{"compound": "InSb-I", "method": "DFT-PBEsol", "remark": "doubtful", "ρ_calc [g/cm³]": 5.665, "experimental value": "density 5.74 g/cm³ (zincblende, solid at the melting point)"}
{"compound": "NbHf5N6", "space_group": "C2/m", "system": "-1.5% biaxial strain parallel to (001)", "method": "DFT (LDA)", "DOS near E_F (about ±0.4 eV) [states/eV per atom]": 0.295}
{"compound": "HfZrO4", "space_group": "P-4m2", "method": "HSE06@PBE", "calculated E_g^dir [eV]": 6.333}
{"compound": "GeSnO4", "space_group": "P-6m2", "method": "SevenNet-0 (machine-learned potential)", "average volume per atom [Å3/atom]": 25.2}
{"compound": "fcc Ti", "method": "DFT-PBE", "ρ_calc [g/cm³]": 4.600, "average nearest-neighbor distance [angstrom]": 2.902, "lattice parameter along the a axis [angstrom]": 4.104, "Ti-site bond length averaged over the 12 nearest neighbours [angstrom]": 2.902, "experimental value": "Ti (fcc, Fm-3m): a = 4.116 Å (film, nanostructure, nanocrystalline, ECR plasma sputtered on NaCl, X-ray and electron diffraction); Ti (α, hexagonal, P63/mmc): density 4.505 g/cm³ (293 K)"}
{"compound": "WVN2", "space_group": "P-3m1", "method": "MACE-MPA-0 (machine-learned potential)", "average volume per atom [Å3/atom]": 9.5}
{"compound": "Ag2FeO2", "space_group": "R-3m", "method": "PET-OMat-S (machine-learned potential)", "remark": "doubtful: it relaxed to a cell whose proportions differ from the given one's by over 8%", "stiffness matrix element C11 [GPa]": 201.9, "stiffness matrix element C12 [GPa]": 46.27, "stiffness matrix element C13 [GPa]": 38.20, "stiffness matrix element C33 [GPa]": 166.1, "stiffness matrix element C44 [GPa]": -5.35}
{"compound": "Ga2InPAs2", "space_group": "I-4m2", "method": "MACE-MPA-0 (machine-learned potential)", "lowest zone-centre optic mode frequency (negative when imaginary) [cm⁻¹]": 60.71}
{"compound": "TiPbN2", "space_group": "R-3m", "method": "DFT-PBE", "ρ_calc [g/cm³]": 8.867, "average nearest-neighbor distance [angstrom]": 2.267, "lattice parameter along the a axis [angstrom]": 3.196, "lattice parameter c [angstrom]": 17.98, "Pb-site bond length averaged over the 6 nearest neighbours [angstrom]": 2.668}
{"compound": "Nb2CoCuSn2", "space_group": "P3m1", "system": "+4.5% uniaxial strain along [1-100]", "method": "DFT-PBEsol", "average volume per atom [Å3/atom]": 16.2}
{"compound": "NaLaSn2O6", "space_group": "I-42m", "method": "DFT-PBEsol", "effective mass of electrons [m_e]": 0.31}
{"compound": "WMo3S8", "space_group": "Pm", "method": "r2SCAN+D3(BJ)", "ρ_calc [g/cm³]": 5.541, "average nearest-neighbor distance [angstrom]": 2.406, "lattice parameter along the a axis [angstrom]": 5.700, "cell parameter along the b axis [angstrom]": 3.216, "lattice parameter c [angstrom]": 11.96, "conventional unit cell angle β [°]": 95.41}
{"compound": "SrS", "space_group": "Fm-3m", "system": "fixed SrSe cell", "method": "DFT-PBE", "remark": "without LO-TO splitting", "highest Γ-point phonon frequency [cm⁻¹]": 127, "experimental value": "unstrained SrS (Fm-3m): zone-centre TO phonon 185 cm⁻¹"}
{"compound": "hcp Ir", "space_group": "P63/mmc", "system": "at 15 GPa", "method": "DFT (LDA)", "average volume per atom [Å3/atom]": 13.6, "experimental value": "Ir (Fm-3m) at ambient pressure: volume 14.15 Å³/atom (diffraction)"}
{"compound": "In3SbS2Se4", "space_group": "Cm", "system": "+0.5% [100] uniaxial strain", "method": "PBE+D3(BJ)", "hole effective mass m_h* harmonically averaged over directions [m_e]": 0.557, "strain energy [meV atom⁻¹]": 0.096, "stress along the uniaxial loading direction (positive for tension) [GPa]": 0.266}
{"compound": "Hg4S3Te", "space_group": "P3m1", "method": "DFT-PBEsol", "VRH shear modulus G [GPa]": 13.62, "Hill-averaged Young's modulus [GPa]": 37.64, "stiffness matrix element C11 [GPa]": 72.13, "stiffness matrix element C12 [GPa]": 45.80, "stiffness matrix element C13 [GPa]": 38.64, "stiffness matrix element C33 [GPa]": 85.51}
{"compound": "Bi2FeSe4", "system": "ultrathin sheet, +3% equibiaxial in-plane strain", "method": "revPBE", "DOS near E_F (about ±0.2 eV) [states/eV per atom]": 0.503, "spin polarization around the Fermi energy [%]": -88.64, "highest spin magnetic moment among all atomic sites [μB]": 3.310}
{"compound": "Zn2SSe", "space_group": "R3m", "system": "+0.8% [0001] uniaxial strain", "method": "SevenNet-0 (machine-learned potential)", "strain energy [meV atom⁻¹]": 0.400, "stress along the uniaxial loading direction (positive for tension) [GPa]": 0.731}
{"compound": "Sb", "space_group": "Pm-3m", "system": "at 1.5 gigapascals", "method": "LAK", "average volume per atom [Å3/atom]": 30.6, "experimental value": "Sb (Pm-3m) at ambient pressure: volume 31.55 Å³/atom (diffraction)"}
{"compound": "NiPtCoFe3", "space_group": "P4mm", "system": "+0.5% biaxial strain parallel to (001)", "method": "revPBE", "calculated VBM–CBM gap [eV]": 0.00}
{"compound": "KNaGeF6", "space_group": "F-43m", "method": "DFT-PBEsol", "remark": "doubtful", "hole effective mass m_h* harmonically averaged over directions [m_e]": 4.517}
{"compound": "In2NAs", "space_group": "Pmn21", "system": "fixed In2NSb cell", "method": "DFT-r2SCAN", "DOS near E_F (about ±0.2 eV) [states/eV per atom]": 0.268}
{"compound": "Y2Te2S", "space_group": "R-3m", "method": "MACE-MPA-0+D3(BJ) (machine-learned potential)", "formation energy from the elements [eV/atom]": -1.53}
{"compound": "NiAs-type BiPt", "method": "SCAN", "calculated VBM–CBM gap [eV]": 0.00, "experimental value": "band gap 0 eV (B8_1, a metal, no gap)"}